Relaxed structures from a DFT study of Br on Te's site in CdTe (F-43m)

They can include metastable forms and reference structures, such as a clean host or a free molecule. Learned potentials proposed many of the starting structures, and made any amorphous part.

A periodic cell (BrCd27Te26, charge +1), relaxed in r2SCAN+rVV10:
54
Lattice="9.7754 0 -9.7754 0 9.7754 -9.7754 9.7754 9.7754 0" pbc="T T T"
Br 11.407 11.372 -17.936
Te 14.67 14.663 -17.894
Te 17.927 17.92 -17.902
Te 11.383 8.142 -14.664
Te 8.144 11.378 -14.663
Te 14.671 11.427 -14.66
Te 11.438 14.665 -14.659
Te 17.92 14.667 -14.664
Te 14.669 17.92 -14.66
Cd 6.519 6.525 -13.035
Cd 9.787 9.792 -13.007
Cd 13.035 13.035 -13.003
Te 11.376 4.89 -11.413
Te 8.139 8.148 -11.414
Te 14.663 8.143 -11.4
Te 4.886 11.376 -11.406
Te 11.408 11.402 -11.394
Te 17.923 11.424 -11.407
Te 8.148 14.654 -11.405
Te 14.666 14.668 -11.409
Te 11.428 17.915 -11.404
Cd 9.78 6.56 -9.779
Cd 6.543 9.79 -9.767
Cd 13.035 9.781 -9.775
Cd 9.774 13.039 -9.776
Cd 16.264 13.03 -9.774
Cd 13.026 16.27 -9.766
Te 8.14 4.89 -8.183
Te 4.884 8.141 -8.172
Te 11.407 8.15 -8.149
Te 8.158 11.4 -8.144
Te 14.651 11.399 -8.149
Te 11.403 14.644 -8.147
Cd 3.26 3.264 -6.513
Cd 6.517 6.526 -6.512
Cd 13.037 6.556 -6.522
Cd 9.779 9.778 -6.52
Cd 16.27 9.788 -6.527
Cd 6.551 13.037 -6.521
Cd 9.786 16.275 -6.525
Cd 9.663 3.382 -6.407
Cd 3.343 9.702 -6.434
Te 4.889 4.88 -4.889
Te 8.152 8.141 -4.893
Te 11.402 11.397 -4.901
Cd 6.517 3.266 -3.256
Cd 3.274 6.527 -3.259
Cd 9.772 6.523 -3.255
Cd 6.523 9.767 -3.256
Cd 13.027 9.787 -3.283
Cd 9.781 13.034 -3.288
Cd 3.348 3.363 -0.091
Cd 9.711 9.711 -0.072
Cd 6.525 6.526 -0.007

A periodic cell (BrCd27Te26, charge -1), relaxed in r2SCAN+rVV10:
54
Lattice="9.7754 0 -9.7754 0 9.7754 -9.7754 9.7754 9.7754 0" pbc="T T T"
Cd 16.288 16.293 -19.516
Br 11.402 11.402 -19.202
Te 14.673 14.664 -17.851
Te 17.916 17.907 -17.857
Cd 12.343 10.439 -16.219
Cd 10.418 12.367 -16.232
Te 11.381 8.166 -14.668
Te 8.165 11.395 -14.673
Te 14.632 11.401 -14.696
Te 11.389 14.628 -14.694
Te 17.926 14.657 -14.584
Te 14.662 17.921 -14.585
Cd 9.687 9.7 -13.024
Cd 13.11 13.118 -13.041
Cd 9.798 3.235 -12.939
Cd 6.516 6.52 -12.927
Cd 3.229 9.802 -12.938
Te 11.393 5.019 -11.452
Te 11.397 11.397 -11.499
Te 17.767 11.409 -11.457
Te 14.665 8.125 -11.401
Te 5.012 11.392 -11.442
Te 8.128 14.662 -11.403
Te 11.406 17.773 -11.443
Te 8.125 8.114 -11.257
Te 14.682 14.669 -11.27
Cd 13 9.8 -9.827
Cd 9.791 13.007 -9.829
Cd 6.606 3.333 -9.621
Cd 9.705 6.424 -9.626
Cd 3.327 6.6 -9.627
Cd 6.428 9.711 -9.631
Te 14.638 11.379 -8.152
Te 11.38 14.631 -8.153
Te 11.409 8.153 -8.149
Te 8.159 11.406 -8.149
Te 8.363 4.671 -7.9
Te 4.7 8.334 -7.927
Cd 6.508 6.501 -6.685
Cd 6.474 0.028 -6.46
Cd 0.024 6.479 -6.46
Cd 13.008 6.567 -6.451
Cd 9.768 9.773 -6.498
Cd 6.565 13.015 -6.454
Cd 13.022 13.027 -6.505
Te 4.899 4.894 -4.924
Te 8.107 8.101 -4.931
Te 11.398 11.392 -4.849
Cd 6.562 3.272 -3.328
Cd 9.752 6.465 -3.333
Cd 3.272 6.576 -3.336
Cd 6.451 9.752 -3.343
Cd 3.496 3.503 -0.263
Cd 9.518 9.526 -0.286

A periodic cell (BrCd27Te26, atomic moments summing to 0.5 μB), relaxed in r2SCAN+rVV10:
54
Lattice="9.7754 0 -9.7754 0 9.7754 -9.7754 9.7754 9.7754 0" pbc="T T T"
Br 11.382 11.364 -17.94
Te 14.657 14.655 -17.911
Te 17.919 17.917 -17.905
Te 11.386 8.152 -14.664
Te 8.152 11.39 -14.67
Te 14.66 11.424 -14.68
Te 11.426 14.656 -14.68
Te 17.919 14.664 -14.664
Te 14.668 17.921 -14.665
Cd 6.518 6.525 -13.035
Cd 13.033 6.526 -13.036
Cd 9.781 9.794 -13.018
Cd 6.516 13.025 -13.033
Cd 13.035 13.04 -13.025
Te 11.387 4.888 -11.402
Te 8.142 8.149 -11.415
Te 14.664 8.145 -11.407
Te 4.879 11.386 -11.401
Te 11.41 11.408 -11.399
Te 17.919 11.422 -11.415
Te 8.143 14.66 -11.415
Te 14.666 14.659 -11.411
Te 11.427 17.913 -11.41
Cd 9.774 6.55 -9.784
Cd 6.529 9.785 -9.78
Cd 13.037 9.778 -9.78
Cd 9.767 13.047 -9.784
Cd 16.279 13.038 -9.77
Cd 13.033 16.275 -9.77
Te 8.152 4.888 -8.171
Te 4.882 8.147 -8.169
Te 8.152 11.4 -8.151
Te 11.405 8.149 -8.149
Te 14.652 11.402 -8.149
Te 11.403 14.647 -8.146
Cd 6.504 0.017 -6.52
Cd 3.27 3.275 -6.503
Cd 9.723 3.309 -6.479
Cd 0.009 6.511 -6.518
Cd 6.515 6.524 -6.525
Cd 13.042 6.546 -6.522
Cd 3.295 9.735 -6.485
Cd 9.774 9.778 -6.519
Cd 6.54 13.045 -6.527
Te 4.896 4.89 -4.882
Te 8.148 8.14 -4.894
Te 11.402 11.401 -4.899
Cd 3.261 0.014 -3.276
Cd 0.011 3.271 -3.277
Cd 9.783 6.516 -3.268
Cd 6.514 9.778 -3.271
Cd 9.706 9.705 -0.076
Cd 3.292 3.302 -0.045
Cd 6.517 6.518 -0.002

A periodic cell (BrCd27Te26, charge +1), relaxed in r2SCAN+rVV10:
54
Lattice="9.7754 0 -9.7754 0 9.7754 -9.7754 9.7754 9.7754 0" pbc="T T T"
Br 11.362 11.333 -17.89
Te 14.685 14.671 -17.877
Te 17.912 17.905 -17.897
Te 11.365 8.137 -14.682
Te 8.143 11.359 -14.679
Te 14.654 11.41 -14.668
Te 11.423 14.646 -14.666
Te 17.903 14.66 -14.652
Te 14.655 17.91 -14.65
Cd 6.508 6.525 -13.013
Cd 9.78 9.782 -13.012
Cd 13.027 13.025 -13.012
Te 11.354 4.89 -11.434
Te 8.136 8.145 -11.404
Te 14.653 8.124 -11.421
Te 4.893 11.361 -11.425
Te 11.402 11.394 -11.4
Te 17.914 11.416 -11.407
Te 8.131 14.649 -11.424
Te 14.65 14.658 -11.404
Te 11.416 17.917 -11.401
Cd 9.766 6.548 -9.768
Cd 6.533 9.779 -9.756
Cd 13.037 9.766 -9.795
Cd 9.764 13.042 -9.798
Cd 16.258 13.032 -9.775
Cd 13.02 16.274 -9.766
Te 8.137 4.875 -8.173
Te 4.873 8.139 -8.161
Te 11.409 8.14 -8.158
Te 8.153 11.402 -8.157
Te 14.648 11.384 -8.162
Te 11.389 14.641 -8.16
Cd 6.513 6.519 -6.51
Cd 13.019 6.548 -6.51
Cd 3.301 9.716 -6.46
Cd 9.77 9.767 -6.543
Cd 16.25 9.771 -6.522
Cd 6.548 13.014 -6.511
Cd 13.036 13.037 -6.542
Cd 9.769 16.252 -6.524
Cd 9.698 3.32 -6.446
Te 4.88 4.871 -4.901
Te 8.15 8.139 -4.899
Te 11.395 11.395 -4.926
Cd 6.521 3.247 -3.288
Cd 3.247 6.523 -3.29
Cd 9.769 6.518 -3.261
Cd 6.513 9.763 -3.263
Cd 13 9.788 -3.294
Cd 9.772 13.01 -3.302
Cd 3.454 3.464 -0.196
Cd 9.687 9.697 -0.065
Cd 6.522 6.526 -0.016

A periodic cell (BrCd64Te63, charge +1), relaxed in r2SCAN+rVV10:
128
Lattice="-13.0339 0 13.0339 0 13.0339 13.0339 -13.0339 13.0339 0" pbc="T T T"
Cd -6.52 6.515 0.005
Cd -6.528 3.267 3.267
Cd -9.769 6.507 3.265
Cd -6.522 9.778 3.261
Cd -9.703 12.964 3.331
Cd -0.105 3.367 3.361
Te -4.883 4.888 4.886
Te -8.148 8.147 4.887
Te -11.429 11.411 4.882
Te -14.662 14.635 4.885
Cd -6.52 0.004 6.515
Cd -9.768 3.267 6.507
Cd -3.26 3.26 6.518
Cd -13.029 6.516 6.513
Cd -6.515 6.518 6.519
Cd 0.001 6.518 6.517
Cd -16.293 9.776 6.518
Cd -9.773 9.778 6.513
Cd -3.26 9.776 6.518
Cd -6.517 13.034 6.515
Cd -13.028 13.039 6.554
Cd -9.774 16.29 6.557
Te -11.405 8.147 8.143
Te -4.887 8.145 8.146
Te -14.669 11.405 8.149
Te -8.147 11.405 8.14
Te -17.926 14.664 8.147
Te -14.662 17.921 8.142
Te -8.149 4.888 8.15
Te -11.405 14.665 8.167
Cd -6.52 3.262 9.777
Cd -9.775 6.519 9.776
Cd -3.259 6.519 9.775
Cd -19.552 9.776 9.775
Cd -13.031 9.779 9.771
Cd -6.514 9.776 9.774
Cd -0.002 9.778 9.78
Cd -16.293 13.041 9.777
Cd -9.769 13.027 9.784
Cd -3.253 13.031 9.779
Cd -13.043 16.302 9.787
Cd -6.518 16.286 9.777
Cd -9.78 19.549 9.78
Te -11.436 4.886 11.407
Te -8.147 8.143 11.406
Te -14.67 8.155 11.397
Te -17.92 11.402 11.4
Te -11.41 11.405 11.402
Te -4.883 11.407 11.407
Te -21.186 14.636 11.409
Te -14.663 14.66 11.406
Te -8.148 14.663 11.406
Te -17.925 17.921 11.406
Te -11.402 17.92 11.408
Te -14.661 21.182 11.409
Cd -9.691 3.349 12.947
Cd -6.518 6.518 13.035
Cd -13.031 6.562 13.032
Cd -16.296 9.778 13.038
Cd -9.769 9.789 13.025
Cd -3.253 9.782 13.032
Cd -19.516 13.038 13.039
Cd -13.032 13.036 13.035
Cd -6.527 13.027 13.028
Cd -0.061 12.973 12.971
Cd -16.282 16.301 13.027
Cd -9.778 16.288 13.037
Cd -3.298 16.288 13.031
Cd -13.04 19.541 13.028
Cd -9.78 22.775 13.037
Te -14.662 4.888 14.627
Te -21.187 11.411 14.638
Te -17.927 8.148 14.663
Te -11.405 8.169 14.662
Te -14.665 11.405 14.658
Te -8.146 11.404 14.666
Br -24.438 14.658 14.662
Te -17.903 14.664 14.663
Te -11.405 14.659 14.664
Te -4.907 14.665 14.664
Te -21.184 17.918 14.695
Te -14.661 17.919 14.666
Te -8.149 17.919 14.661
Te -17.916 21.182 14.661
Te -11.405 21.162 14.664
Te -14.654 24.449 14.687
Cd -16.293 6.52 16.291
Cd -9.775 6.562 16.288
Cd -13.043 9.788 16.299
Cd -6.514 9.777 16.286
Cd -16.284 13.027 16.297
Cd -9.777 13.035 16.29
Cd -3.295 13.037 16.286
Cd -19.511 16.291 16.293
Cd -13.032 16.288 16.29
Cd -16.288 19.552 16.287
Cd -13.031 22.777 16.289
Te -14.662 8.142 17.92
Te -17.926 11.405 17.918
Te -11.401 11.404 17.921
Te -21.185 14.691 17.916
Te -14.662 14.662 17.92
Te -8.148 14.66 17.92
Te -24.404 17.921 17.919
Te -17.914 17.928 17.926
Te -11.408 17.919 17.92
Te -21.173 21.187 17.927
Te -14.667 21.178 17.926
Te -17.925 24.435 17.926
Cd -13.039 13.027 19.541
Cd -16.291 16.286 19.55
Cd -9.781 9.777 19.552
Cd -19.549 19.553 19.551
Te -14.659 11.405 21.184
Te -17.918 14.659 21.182
Te -11.405 14.665 21.162
Te -21.174 17.927 21.186
Te -14.669 17.928 21.174
Te -24.438 21.18 21.185
Te -17.924 21.184 21.178
Te -21.177 24.435 21.177
Cd -9.781 13.036 22.774
Cd -13.036 16.291 22.771
Cd -16.296 19.556 22.805
Te -14.655 14.688 24.447
Te -17.927 17.928 24.432
Te -21.176 21.176 24.436
Te -24.415 24.446 24.446

A periodic cell (BrCd27Te26, charge +1), relaxed in HSE06:
54
Lattice="9.7754 0 -9.7754 0 9.7754 -9.7754 9.7754 9.7754 0" pbc="T T T"
Br 11.407 11.372 -17.936
Te 14.67 14.663 -17.894
Te 17.927 17.92 -17.902
Te 11.383 8.142 -14.664
Te 8.144 11.378 -14.663
Te 14.671 11.427 -14.66
Te 11.438 14.665 -14.659
Te 17.92 14.667 -14.664
Te 14.669 17.92 -14.66
Cd 6.519 6.525 -13.035
Cd 9.787 9.792 -13.007
Cd 13.035 13.035 -13.003
Te 11.376 4.89 -11.413
Te 8.139 8.148 -11.414
Te 14.663 8.143 -11.4
Te 4.886 11.376 -11.406
Te 11.408 11.402 -11.394
Te 17.923 11.424 -11.407
Te 8.148 14.654 -11.405
Te 14.666 14.668 -11.409
Te 11.428 17.915 -11.404
Cd 9.78 6.56 -9.779
Cd 6.543 9.79 -9.767
Cd 13.035 9.781 -9.775
Cd 9.774 13.039 -9.776
Cd 16.264 13.03 -9.774
Cd 13.026 16.27 -9.766
Te 8.14 4.89 -8.183
Te 4.884 8.141 -8.172
Te 11.407 8.15 -8.149
Te 8.158 11.4 -8.144
Te 14.651 11.399 -8.149
Te 11.403 14.644 -8.147
Cd 3.26 3.264 -6.513
Cd 6.517 6.526 -6.512
Cd 13.037 6.556 -6.522
Cd 9.779 9.778 -6.52
Cd 16.27 9.788 -6.527
Cd 6.551 13.037 -6.521
Cd 9.786 16.275 -6.525
Cd 9.663 3.382 -6.407
Cd 3.343 9.702 -6.434
Te 4.889 4.88 -4.889
Te 8.152 8.141 -4.893
Te 11.402 11.397 -4.901
Cd 6.517 3.266 -3.256
Cd 3.274 6.527 -3.259
Cd 9.772 6.523 -3.255
Cd 6.523 9.767 -3.256
Cd 13.027 9.787 -3.283
Cd 9.781 13.034 -3.288
Cd 3.348 3.363 -0.091
Cd 9.711 9.711 -0.072
Cd 6.525 6.526 -0.007

A periodic cell (BrCd27Te26, net moment 1 μB), relaxed in HSE06:
54
Lattice="9.7754 0 -9.7754 0 9.7754 -9.7754 9.7754 9.7754 0" pbc="T T T"
Br 11.382 11.364 -17.94
Te 14.657 14.655 -17.911
Te 17.919 17.917 -17.905
Te 11.386 8.152 -14.664
Te 8.152 11.39 -14.67
Te 14.66 11.424 -14.68
Te 11.426 14.656 -14.68
Te 17.919 14.664 -14.664
Te 14.668 17.921 -14.665
Cd 6.518 6.525 -13.035
Cd 13.033 6.526 -13.036
Cd 9.781 9.794 -13.018
Cd 6.516 13.025 -13.033
Cd 13.035 13.04 -13.025
Te 11.387 4.888 -11.402
Te 8.142 8.149 -11.415
Te 14.664 8.145 -11.407
Te 4.879 11.386 -11.401
Te 11.41 11.408 -11.399
Te 17.919 11.422 -11.415
Te 8.143 14.66 -11.415
Te 14.666 14.659 -11.411
Te 11.427 17.913 -11.41
Cd 9.774 6.55 -9.784
Cd 6.529 9.785 -9.78
Cd 13.037 9.778 -9.78
Cd 9.767 13.047 -9.784
Cd 16.279 13.038 -9.77
Cd 13.033 16.275 -9.77
Te 8.152 4.888 -8.171
Te 4.882 8.147 -8.169
Te 8.152 11.4 -8.151
Te 11.405 8.149 -8.149
Te 14.652 11.402 -8.149
Te 11.403 14.647 -8.146
Cd 6.504 0.017 -6.52
Cd 3.27 3.275 -6.503
Cd 9.723 3.309 -6.479
Cd 0.009 6.511 -6.518
Cd 6.515 6.524 -6.525
Cd 13.042 6.546 -6.522
Cd 3.295 9.735 -6.485
Cd 9.774 9.778 -6.519
Cd 6.54 13.045 -6.527
Te 4.896 4.89 -4.882
Te 8.148 8.14 -4.894
Te 11.402 11.401 -4.899
Cd 3.261 0.014 -3.276
Cd 0.011 3.271 -3.277
Cd 9.783 6.516 -3.268
Cd 6.514 9.778 -3.271
Cd 9.706 9.705 -0.076
Cd 3.292 3.302 -0.045
Cd 6.517 6.518 -0.002

A periodic cell (BrCd27Te26, charge -1), relaxed in HSE06:
54
Lattice="9.7754 0 -9.7754 0 9.7754 -9.7754 9.7754 9.7754 0" pbc="T T T"
Cd 16.289 16.299 -19.507
Br 11.423 11.391 -19.195
Te 14.668 14.664 -17.862
Te 17.918 17.915 -17.866
Cd 12.341 10.44 -16.191
Cd 10.404 12.377 -16.216
Te 11.368 8.153 -14.665
Te 8.149 11.373 -14.659
Te 14.641 11.416 -14.696
Te 11.41 14.64 -14.687
Te 17.916 14.661 -14.596
Te 14.663 17.91 -14.592
Cd 9.787 3.237 -12.957
Cd 9.687 9.697 -13.001
Cd 3.231 9.792 -12.954
Cd 13.113 13.119 -13.033
Cd 6.513 6.519 -12.939
Te 11.382 4.996 -11.455
Te 11.4 11.4 -11.475
Te 17.786 11.41 -11.461
Te 11.406 17.787 -11.452
Te 14.666 8.127 -11.397
Te 4.993 11.384 -11.45
Te 8.126 14.665 -11.397
Te 8.118 8.103 -11.259
Te 14.685 14.671 -11.274
Cd 13.005 9.802 -9.815
Cd 9.792 13.015 -9.816
Cd 6.604 3.325 -9.631
Cd 9.717 6.428 -9.628
Cd 3.318 6.596 -9.642
Cd 6.433 9.722 -9.639
Te 11.41 8.154 -8.139
Te 8.16 11.405 -8.139
Te 14.643 11.386 -8.142
Te 11.39 14.638 -8.142
Te 8.351 4.675 -7.919
Te 4.713 8.31 -7.942
Cd 6.515 6.502 -6.674
Cd 6.473 0.022 -6.461
Cd 0.015 6.48 -6.465
Cd 13.014 6.562 -6.457
Cd 9.773 9.777 -6.494
Cd 6.558 13.022 -6.462
Cd 13.017 13.022 -6.5
Te 4.894 4.896 -4.934
Te 8.111 8.111 -4.932
Te 11.395 11.388 -4.843
Cd 6.557 3.277 -3.328
Cd 9.75 6.465 -3.336
Cd 3.272 6.573 -3.333
Cd 6.45 9.754 -3.343
Cd 3.494 3.504 -0.282
Cd 9.532 9.543 -0.293

A periodic cell (BrCd27Te26, charge +1), relaxed in DD-RSH-CAM:
54
Lattice="9.7754 0 -9.7754 0 9.7754 -9.7754 9.7754 9.7754 0" pbc="T T T"
Br 11.407 11.378 -17.931
Te 14.662 14.653 -17.899
Te 17.937 17.928 -17.906
Te 11.389 8.151 -14.674
Te 8.152 11.38 -14.671
Te 14.66 11.421 -14.669
Te 11.435 14.656 -14.666
Te 17.923 14.667 -14.663
Te 14.668 17.922 -14.662
Cd 6.519 6.526 -13.035
Cd 9.788 9.789 -13.012
Cd 13.036 13.033 -13.007
Te 11.381 4.879 -11.406
Te 8.142 8.149 -11.41
Te 14.666 8.14 -11.406
Te 4.876 11.383 -11.397
Te 11.407 11.402 -11.397
Te 17.932 11.42 -11.399
Te 8.144 14.658 -11.409
Te 14.667 14.666 -11.406
Te 11.423 17.925 -11.395
Cd 9.781 6.552 -9.778
Cd 6.537 9.789 -9.768
Cd 13.038 9.779 -9.777
Cd 9.773 13.042 -9.777
Cd 16.268 13.03 -9.775
Cd 13.027 16.274 -9.767
Te 8.146 4.882 -8.179
Te 4.877 8.149 -8.166
Te 11.405 8.148 -8.149
Te 8.154 11.399 -8.147
Te 14.655 11.403 -8.147
Te 11.405 14.648 -8.145
Cd 3.262 3.266 -6.511
Cd 6.515 6.525 -6.518
Cd 13.036 6.551 -6.522
Cd 9.776 9.777 -6.516
Cd 16.273 9.787 -6.528
Cd 6.546 13.035 -6.519
Cd 9.786 16.278 -6.524
Cd 9.675 3.371 -6.418
Cd 3.331 9.714 -6.447
Te 4.891 4.884 -4.888
Te 8.146 8.137 -4.89
Te 11.404 11.4 -4.896
Cd 6.515 3.261 -3.256
Cd 3.265 6.525 -3.261
Cd 9.777 6.524 -3.255
Cd 6.523 9.774 -3.258
Cd 13.028 9.786 -3.279
Cd 9.78 13.034 -3.285
Cd 3.34 3.352 -0.083
Cd 9.722 9.724 -0.06
Cd 6.525 6.525 0

A periodic cell (BrCd27Te26, net moment 1 μB), relaxed in DD-RSH-CAM:
54
Lattice="9.7754 0 -9.7754 0 9.7754 -9.7754 9.7754 9.7754 0" pbc="T T T"
Br 11.384 11.357 -17.939
Te 14.651 14.652 -17.919
Te 17.925 17.923 -17.908
Te 11.392 8.156 -14.672
Te 8.156 11.395 -14.674
Te 14.654 11.417 -14.681
Te 11.418 14.652 -14.683
Te 17.921 14.661 -14.665
Te 14.665 17.921 -14.666
Cd 6.518 6.527 -13.035
Cd 13.026 6.526 -13.039
Cd 9.778 9.792 -13.025
Cd 6.516 13.019 -13.034
Cd 13.032 13.041 -13.031
Cd 9.787 16.293 -13.041
Te 11.395 4.883 -11.399
Te 8.145 8.149 -11.41
Te 14.666 8.143 -11.411
Te 4.875 11.395 -11.397
Te 11.406 11.406 -11.403
Te 17.923 11.419 -11.41
Te 8.141 14.664 -11.417
Te 14.666 14.658 -11.41
Te 11.423 17.918 -11.407
Cd 6.509 3.265 -9.769
Cd 9.775 6.54 -9.781
Cd 16.294 6.52 -9.772
Cd 6.524 9.787 -9.78
Cd 13.039 9.781 -9.78
Cd 9.768 13.049 -9.784
Cd 13.033 16.281 -9.771
Te 8.154 4.884 -8.163
Te 11.405 8.149 -8.151
Te 4.878 8.152 -8.165
Te 8.15 11.401 -8.153
Te 14.658 11.405 -8.147
Te 11.404 14.652 -8.145
Cd 6.509 0.017 -6.517
Cd 3.27 3.276 -6.505
Cd 9.743 3.288 -6.497
Cd 0.009 6.515 -6.518
Cd 6.513 6.524 -6.532
Cd 13.038 6.537 -6.523
Cd 3.284 9.746 -6.496
Cd 9.773 9.78 -6.517
Cd 6.531 13.043 -6.529
Te 4.896 4.892 -4.882
Te 8.144 8.139 -4.892
Te 11.405 11.403 -4.896
Cd 3.262 0.014 -3.271
Cd 0.012 3.27 -3.27
Cd 6.514 9.784 -3.27
Cd 9.723 9.722 -0.059
Cd 3.275 3.282 -0.027

A periodic cell (BrCd27Te26, charge -1), relaxed in DD-RSH-CAM:
54
Lattice="9.7754 0 -9.7754 0 9.7754 -9.7754 9.7754 9.7754 0" pbc="T T T"
Cd 16.29 16.298 -19.502
Br 11.422 11.391 -19.203
Te 14.666 14.662 -17.856
Te 17.921 17.918 -17.862
Cd 12.347 10.434 -16.214
Cd 10.401 12.379 -16.236
Te 11.376 8.156 -14.67
Te 8.153 11.382 -14.665
Te 14.638 11.408 -14.701
Te 11.403 14.637 -14.692
Te 17.918 14.66 -14.594
Te 14.663 17.912 -14.59
Cd 9.788 3.236 -12.953
Cd 9.686 9.696 -13.005
Cd 3.23 9.792 -12.95
Cd 13.114 13.12 -13.037
Cd 6.513 6.518 -12.938
Te 11.381 5 -11.453
Te 11.4 11.401 -11.481
Te 17.782 11.412 -11.458
Te 14.668 8.126 -11.394
Te 4.996 11.383 -11.447
Te 8.125 14.667 -11.394
Te 11.408 17.784 -11.449
Te 8.118 8.104 -11.254
Te 14.685 14.671 -11.269
Cd 13.004 9.802 -9.817
Cd 9.793 13.013 -9.819
Cd 6.609 3.328 -9.625
Cd 9.714 6.422 -9.622
Cd 3.322 6.6 -9.635
Cd 6.428 9.719 -9.633
Te 11.409 8.155 -8.141
Te 8.16 11.404 -8.142
Te 14.643 11.387 -8.145
Te 11.391 14.638 -8.144
Te 8.36 4.667 -7.902
Te 4.702 8.321 -7.923
Cd 6.515 6.501 -6.682
Cd 6.473 0.024 -6.461
Cd 0.018 6.48 -6.465
Cd 13.012 6.562 -6.456
Cd 9.772 9.775 -6.494
Cd 6.559 13.02 -6.461
Cd 13.018 13.022 -6.5
Te 4.897 4.899 -4.938
Te 8.108 8.108 -4.936
Te 11.395 11.389 -4.843
Cd 6.557 3.278 -3.329
Cd 9.748 6.465 -3.337
Cd 3.274 6.573 -3.335
Cd 6.449 9.752 -3.344
Cd 3.489 3.499 -0.277
Cd 9.535 9.547 -0.29
